Calculated properties

crystal; space group; case; theory; remark; mean atomic volume [Å3/atom]; measured
PbBi₂ZrO₆; R3; -; DFT-r2SCAN; -; 15.8; -
AgNi2IO6; R3; -; HISS; not the ground state; 11.5; -
36H-SiC; -; +4.5% uniaxial deformation along [0001]; DFT-r2SCAN; -; 10.7; unstrained SiC (P3m1): volume 10.33 Å³/atom (diffraction)
Mg3LaY2Ag3; Amm2; -; vdW-DF2; -; 25.9; -
Ba2MnWO6; Fm-3m; at 10 GPa; DFT-PBEsol; doubtful; 12.3; -
Ba2PbWO6; C2/m; -; DFT-HSE06; -; 16.1; -
Ag₅Al₂; I4/mmm; at 2.5 GPa; HSE03; -; 16.4; -
Na4MgSi2Se6; C2; -; DFT-PBEsol; -; 23.2; -
HfZr₆N₇; R3̄m; at 12 GPa; DFT-r2SCAN; -; 11.5; -
Ti₂Ag₅; I4/mmm; +0.75% uniaxial deformation along [100]; DFT-r2SCAN; -; 17.2; -
ordered Sn₀.₅Ge₀.₅; Amm2; -0.5% uniaxial deformation along [100]; DFT-PBEsol; -; 22.5; -
Al3N2As; I-4m2; -; PET-OMAD-S (machine-learned potential); -; 13.7; -